First-principles data

formula; symmetry; case; method; remark; top zone-centre optical mode [cm-1]; experiment
CoCl2 (cobalt chloride); -; sheet, uniaxial strain εxx = +1.5%, x ∥ shortest lattice vector; PBEsol; without LO-TO splitting; 269; -
tetragonal InAg; P4/mmm; +3.6% biaxial strain parallel to (001); LDA; without LO-TO splitting; 122; -
rock-salt scandium nitride; -; -; r²SCAN; without LO-TO splitting; 306; ScN (Fm-3m): highest zone-centre phonon = 340.7 cm⁻¹ (film, spectroscopic ellipsometry)
trigonal Sr2GeMnO6; P-3m1; -; CHGNet 0.3.0 (machine-learned potential); "not the ground state; without LO-TO splitting"; 677; -
orthorhombic Zr3GeO8; Immm; -; PBE; without LO-TO splitting; 764; -
orthorhombic ZnCdSeTe; Pmm2; -1.6% biaxial strain parallel to (100); PBE; without LO-TO splitting; 180; -
rhombohedral GeSi3; R3m; +2.4% biaxial strain parallel to (0001); Tersoff (force field); without LO-TO splitting; 499; Si0.75Ge0.25 (diamond-type random alloy, Fd-3m): highest zone-centre phonon = 502 cm⁻¹ (film, 300 K, Raman scattering)
monoclinic SiCl3; C2/m; [010]–[100] shear strain: +2.25%; MACE-MPA-0+D3(BJ) (machine-learned potential); without LO-TO splitting; 602; -
tetragonal WTaC2; P4/mmm; -1.5% biaxial strain parallel to (001); PET-OMAD-S (machine-learned potential); without LO-TO splitting; 633; -
cubic SnSiO4; F-43m; at 5 gigapascals; rigid-ion Morse (force field); without LO-TO splitting; 1107; -
rhombohedral GaBP2; R3m; uniaxial [0001] strain of +1%, laterally clamped; PBEsol; without LO-TO splitting; 709; -
tetragonal Ni2Mo3Si10; I4/mmm; -; PET-OMat-S (machine-learned potential); without LO-TO splitting; 401; -
monoclinic Ga6P3AsSb2; Pm; -; SevenNet-0 (machine-learned potential); without LO-TO splitting; 329; -
cubic In2O (indium suboxide); Pn-3m; -; PBE; without LO-TO splitting; 257; -
B2 ruthenium aluminide; -; -; PBE; without LO-TO splitting; 308; -
A15 PtNb3; -; at 2 gigapascals; PBEsol; without LO-TO splitting; 277; -
tetragonal Ru2CaSrO6; I-42m; -; SevenNet-l3i5 (machine-learned potential); without LO-TO splitting; 560; -
trigonal GaInN2; P3m1; under uniaxial strain of -1.5% in the [1-100] direction; MACE-MPA-0 (machine-learned potential); without LO-TO splitting; 638; -
orthorhombic AlSc2N3; Immm; lattice parameters set to Sc2GaN3 values; PBE; without LO-TO splitting; 579; -
trigonal CuYTe2; P3m1; +2.4% biaxial strain parallel to (10-10); PET-MAD-S 1.6+D3(BJ) (machine-learned potential); without LO-TO splitting; 188; -
chalcopyrite cadmium germanium arsenide; -; +1.5% biaxial strain parallel to (001); PBEsol; without LO-TO splitting; 259; CdGeAs2 (I-42d): highest zone-centre phonon = 274 cm⁻¹ (at room temperature, by Raman scattering, on a slice of an ingot)
rhombohedral AlInN2; R-3m; +0.5% biaxial strain parallel to (0001); PBEsol; without LO-TO splitting; 601; -
cubic KF (potassium fluoride); Fm-3m; under uniaxial strain of -1% in the [001] direction; PBEsol; without LO-TO splitting; 200; unstrained KF (Fm-3m): highest zone-centre phonon = 185.8 cm⁻¹
monoclinic NiPtGeSi; Pm; -; PET-OMat-S (machine-learned potential); without LO-TO splitting; 364; -